{"compound": "MgCu2GeTe2Se2", "space_group": "Fmm2, orthorhombic", "method": "N12", "average volume per atom [Å^3/atom]": 25.1}
{"compound": "Ti2PtPdGa2", "space_group": "P-6m2", "system": "at 8 GPa", "method": "PBEsol", "average volume per atom [Å^3/atom]": 14.2}
{"compound": "AgGa3", "space_group": "P4/mmm, tetragonal", "method": "r2SCAN", "average volume per atom [Å^3/atom]": 17.7}
{"compound": "Mg3Pt2Au", "space_group": "P4/mmm", "system": "+1.5% biaxial strain in the (110) plane", "method": "PBEsol", "average volume per atom [Å^3/atom]": 16.2}
{"compound": "Zr2CSb", "space_group": "P6_3/mmc, hexagonal", "method": "HISS", "average volume per atom [Å^3/atom]": 17.7}
{"compound": "AgMnInS3", "space_group": "P1, triclinic", "system": "(001) biaxial strain, ε = +1%", "method": "SevenNet-l3i5 (machine-learned potential)", "average volume per atom [Å^3/atom]": 24.2}
{"compound": "Ca2LaNbO6", "space_group": "C2/m", "method": "WC", "average volume per atom [Å^3/atom]": 14.1}
{"compound": "HfAlC2", "space_group": "P4/mmm, tetragonal", "system": "uniaxial strain ∥ [001]: -1.2%", "method": "HSE06", "average volume per atom [Å^3/atom]": 11.4}
{"compound": "ordered Mg0.25Zn1.75Si", "space_group": "P-43m, cubic", "method": "LDA", "average volume per atom [Å^3/atom]": 16.3}
{"compound": "Co2InB2", "space_group": "Cmmm", "method": "HSE06", "average volume per atom [Å^3/atom]": 10.0}
{"compound": "SrPtZn2Ga", "space_group": "Imm2, orthorhombic", "method": "r2SCAN", "average volume per atom [Å^3/atom]": 20.1}
{"compound": "K2AgSb", "space_group": "Cmcm, orthorhombic", "system": "uniaxial strain ∥ [100]: -1.5%", "method": "r2SCAN", "average volume per atom [Å^3/atom]": 33.9, "expt.": "unstrained K2AgSb (C2221): volume = 33.97 Å³/atom (diffraction)"}
{"compound": "fergusonite LaNbO4", "method": "PBEsol", "average volume per atom [Å^3/atom]": 13.6, "expt.": "volume = 13.95 Å³/atom (diffraction)"}
{"compound": "Pb3Hg3SeTe5", "space_group": "Pmm2, orthorhombic", "method": "r2SCAN", "average volume per atom [Å^3/atom]": 40.1}
{"compound": "Zn2SiO4", "space_group": "P-3m1, trigonal", "method": "PET-OMAD-S (machine-learned potential)", "average volume per atom [Å^3/atom]": 10.6, "expt.": "Zn2SiO4 (R-3): volume = 12.52 Å³/atom (diffraction)"}
{"compound": "D019 Fe3Sn", "space_group": "P6_3/mmc, hexagonal", "system": "uniaxial strain ∥ [1-100]: +0.5%", "method": "PBEsol", "average volume per atom [Å^3/atom]": 13.2, "expt.": "unstrained Fe3Sn (P63/mmc): volume = 13.98 Å³/atom (diffraction)"}
{"compound": "Cd4Zn3S5Te2", "space_group": "R3m", "method": "PET-MAD-S 1.6 (machine-learned potential)", "average volume per atom [Å^3/atom]": 25.2}
{"compound": "BaCa2SeO6", "space_group": "R-3", "method": "HSE06", "average volume per atom [Å^3/atom]": 14.1}
{"compound": "Li4NCl", "space_group": "R-3m, rhombohedral", "system": "(0001) biaxial strain, ε = +1%", "method": "rev-vdW-DF2", "average volume per atom [Å^3/atom]": 13.1}
{"compound": "RbZnBiF6", "space_group": "P312, trigonal", "method": "r2SCAN", "average volume per atom [Å^3/atom]": 19.2}
{"compound": "HfZrZnIn", "space_group": "I4/mmm", "system": "at 10 GPa", "method": "PET-MAD-S 1.6 (machine-learned potential)", "average volume per atom [Å^3/atom]": 18.1}
{"compound": "LiZrCu4", "space_group": "F-43m, cubic", "method": "PET-MAD-S 1.6 (machine-learned potential)", "average volume per atom [Å^3/atom]": 13.7}
{"compound": "3R-AgAlO2", "system": "(0001) biaxial strain, ε = -1%", "method": "LDA", "average volume per atom [Å^3/atom]": 10.5, "expt.": "unstrained AgAlO2 (P63/mmc): volume = 11.09 Å³/atom (diffraction)"}
{"compound": "Sr2SnI6", "space_group": "C2/m", "system": "-1.5% biaxial strain in the (001) plane", "method": "HSE06+D3(BJ)", "average volume per atom [Å^3/atom]": 41.1}
{"compound": "ordered Sn0.25Si0.75", "space_group": "Cm, monoclinic", "method": "HISS+SOC", "average volume per atom [Å^3/atom]": 23.1}
{"compound": "ordered MnFeHf0.5Zr0.5Si2", "space_group": "C222, orthorhombic", "method": "HSE06", "average volume per atom [Å^3/atom]": 14.9}
{"compound": "wurtz-stannite MgCu2SiS4", "system": "(010) biaxial strain, ε = -3.6%", "method": "SCAN+rVV10", "average volume per atom [Å^3/atom]": 17.7, "expt.": "unstrained MgCu2SiS4 (Pmn21): volume = 18.83 Å³/atom (293 K, diffraction)"}
{"compound": "Sc3Sb2Se", "space_group": "Immm, orthorhombic", "method": "PBEsol", "average volume per atom [Å^3/atom]": 22.8}
{"compound": "stannite Cu2CdGeSe4", "method": "HSE06", "average volume per atom [Å^3/atom]": 23.4}
{"compound": "In2Al4Se5S", "space_group": "Cm", "method": "PET-OMat-S+D3(BJ) (machine-learned potential)", "average volume per atom [Å^3/atom]": 25.8}
{"compound": "V2Se3", "space_group": "R-3c", "method": "HSE06", "remark": "not the ground state; doubtful", "average volume per atom [Å^3/atom]": 18.4}
{"compound": "PdCuSbO", "space_group": "P4/nmm, tetragonal", "method": "HSE06", "average volume per atom [Å^3/atom]": 18.3}